Simulation summary

rhombohedral Ta<sub>3</sub>W<sub>2</sub>C<sub>5</sub> (tantalum tungsten carbide) in R-3m, -1.5% isotropic strain within the (0001) plane
functional: DFT (PBEsol)
volume per atom: 10.5 Å³ per atom

cubic Si<sub>8</sub>Ge<sub>7</sub>C in F-43m, -1% isotropic strain within the (001) plane
functional: DFT (PBEsol)
volume per atom: 19.6 Å³ per atom

hexagonal Ta-Mo-Co compound TaMoCo<sub>4</sub> in P-6m2
functional: DFT (PBE)
remark: doubtful: it includes the strain energy of another functional's geometry
ΔE<sub>f</sub>: -0.09 eV/atom

Cu in Fm-3m
functional: WC
K<sub>0</sub>: 177 GPa
experiment: bulk modulus = 142 GPa (fcc)

trigonal ScGaAl<sub>2</sub>N<sub>4</sub> (scandium gallium aluminum nitride) in P3m1, -1.5% isotropic strain within the (0001) plane
functional: DFT (PBEsol)
volume per atom: 11.4 Å³ per atom

NbCu in P-6m2
functional: BLYP
remark: without LO-TO splitting
maximum zone-center phonon frequency (no LO-TO splitting): 204 cm-1

trigonal Cu<sub>2</sub>InAlSe<sub>4</sub> (copper indium aluminum selenide) in P-3m1
functional: DFT (PBEsol)
volume per atom: 23.8 Å³ per atom

orthorhombic ScBO<sub>3</sub> in Pmmn
functional: DFT (PBE)
volume per atom: 10.8 Å³ per atom
experiment: ScBO3 (R-3c): volume = 9.93 Å³/atom (diffraction)